Calculated properties

| Crystal | Space group | System | Method | Remark | Result | experiment |
|---|---|---|---|---|---|---|
| ZnLa | Pm$\bar{3}$m | - | DFT-PBEsol | - | atomic volume 25.1 Å³ per atom | volume 26.37 Å³/atom (diffraction) |
| Mg$_{2}$CdS$_{3}$ | I$\bar{4}$m2 | - | PET-OMAD-S (machine-learned potential) | - | Tr(κ$_{L}$)/3 at room temperature 8.608 W/m·K; lattice thermal conductivity perpendicular to the c axis at room temperature 9.945 W/m·K; κ$_{l}$,avg (300 K, no isotope scattering) 8.835 W/m·K | - |
| GaSb | - | pressure: 2 GPa | DFT-PBEsol | - | bulk modulus B$_{0}$ 61 GPa | GaSb (zincblende, F-43m) at ambient pressure: bulk modulus 57 GPa |
| SiC | P3m1 | pressure: 5 GPa | PET-MAD-S 1.6 (machine-learned potential) | - | Tr(κ$_{L}$)/3 at room temperature 472.6 W/m·K; lattice thermal conductivity perpendicular to the c axis at room temperature 500.2 W/m·K; κ$_{L}$ along the c axis at room temperature 417.4 W/m·K; κ$_{l}$,avg (300 K, no isotope scattering) 525.9 W/m·K | SiC (4H, P63mc): thermal conductivity 4.9 W/(cm K) (very high purity, lightly n-type); SiC (4H, P63mc) at ambient pressure: thermal conductivity 345 W/(m K) (single crystal, along c, 300 K, semi-insulating); SiC (6H, P63mc): thermal conductivity 4.9 W/(cm K), or 490 W/(m K) (single crystal, in the basal plane, 300 K, n-type, N impurity 1e17 per cm3, longitudinal heat flow) |
| Mo$_{2}$TiTa | P2/m | - | DFT-PBEsol | without LO-TO splitting | highest Γ-point phonon frequency 273 cm-1 | - |
| TiP-type ZrAs | P6$_{3}$/mmc | - | DFT (r2SCAN) | - | DOS near E$_{F}$ (about ±0.2 eV) 0.324 states/eV per atom | - |
| VF$_{2}$ | Fm$\bar{3}$m | - | DFT-PBEsol | - | density 4.482 g/cm³; mean NN distance 2.204 Å; unit-cell edge length a 5.089 Å; mean F-site bond distance (CN = 4) 2.204 Å | VF2 (tetragonal, P42/mnm): density 3960 kg/m³ |
| ZnSiN$_{2}$ | R$\bar{3}$m | - | PET-OMat-S (machine-learned potential) | - | frequency of the lowest Γ-point optical mode (negative values denote imaginary frequencies) 85.46 cm-1 | - |